Computed values

At the phonons alone in PBEsol, at 300 K level, AlGaRh2 (P4/mmm, tetragonal) shows an electron mean free path at 300 K of 31.9 nm.
At the r2SCAN level, LiPt3Sn2 (R-3m, rhombohedral) shows a ħω_p (r²SCAN) of 5.67 eV, a r2SCAN square-wire resistivity ρ (w = 8 nm, T = 300 K) of 23.4 μΩ cm, an electrical resistivity due to phonon scattering at 77 K, calculated with Ziman's formula and the r2SCAN functional of 2.56 μΩ cm, a temperature coefficient of the phonon-limited resistivity at 300 K in r2SCAN of 0.35 % per K, a τ_Drude (300 K, r2SCAN) of 12.2 fs and an electrical resistivity anisotropy ratio (max/min) of 2.06.
At the r2SCAN level, full-Heusler Fe2MnSi shows a mean atomic volume of 10.8 Å³/atom. In the lab, it shows a volume of 10.92 Å³/atom (diffraction).
According to r²SCAN+rVV10 with independent particles and r²SCAN+rVV10's gap, BiBrS (Pnma, orthorhombic) has a high-frequency dielectric constant ε∞ in the independent-particle approximation of 7.95 and a variation of the optical absorption onset with polarisation of 0.28 eV.
According to r2SCAN, LuB12 (Fm-3m) (wavelength: 633, thickness: 10) has a lowest principal plasma energy of 5.45 eV, a width of the transparency window above the lowest plasmon of 0.00 eV, a reflectivity R(λ = 633 nm) of 27 %, a localized surface plasmon resonance quality factor −ε1/ε2 at 633 nm of 0.00, a L* value of 63 and an a* (redness/greenness) of -3.
According to r²SCAN with spin-orbit coupling, ZnPtTeO6 (P321) has a r2SCAN+SOC band gap of 1.66 eV.
At the HSE06 level, BaN6 (I4/mmm, tetragonal) shows an ε∞ of 2.60, a lowest optical phonon frequency ω_opt(Γ) of 100 cm⁻¹ and a frequency of the highest optical mode at the Γ point (LO–TO splitting included) of 2316 cm⁻¹.
At the r²SCAN+rVV10 level, AgTe2 (P-3m1, trigonal) shows a volume-normalized absorption cross-section of a small spherical particle in water, averaged over λ = 700–1350 nm of 2.0 μm² per μm³ and a volume-normalized absorption cross-section of a small spherical particle in water, averaged over λ = 400–700 nm of 12.1 μm² per μm³.
According to r²SCAN+rVV10, Se3Sn2Sr (P-3m1, trigonal) has an electron effective mass m* of 0.23 m₀.
At the PBEsol level, β-AgMgSb shows a phonon-limited electrical resistivity at 300 K in the lowest-resistivity direction of 48.09 μΩ cm, an electrical resistivity anisotropy ratio (max/min) of 1.29, a resistivity due to phonon scattering at 77 K, calculated with Ziman's formula of 11.26 μΩ cm, a phonon-limited (1/ρ)(dρ/dT) at T = 300 K of 0.34 % per K, a Drude scattering time τ at 300 K of 14.3 fs and a DFT-PBEsol intraband plasma frequency of 2.57 eV.
According to r²SCAN+rVV10, Al3BrLi4O12Si3 (P-43n, cubic) has a crystal density of 2.56 g/cm^3, a formation energy ΔEcp relative to the most competing phases of 2 meV/atom and a cohesive energy (E_coh) of 5.90 eV atom⁻¹.
At the r2SCAN level, O6Pb3Ti (Cm, monoclinic) shows a mean atomic volume of 15.0 Å³/atom.
According to PBEsol, LaSbSe (I4/mmm, tetragonal) has a computed electronic band gap of 0.00 eV.
At the r²SCAN+rVV10 level, As2Cd2SbSr2 (C2/m, monoclinic) shows a net magnetization of 0.00 Bohr magnetons per atom.
At the r²SCAN with the coupling to phonons level, Be2CuRh (Fm-3m, cubic) shows a Sommerfeld constant γ from r2SCAN of 3.99 mJ/(mol K²).
At the r²SCAN, for the best-conducting or the mean polarisation level, GaGeMg (P4/nmm, tetragonal) shows an energy of the first plasmon for the polarisation of highest conductivity or averaged over polarisations of 14.19 eV.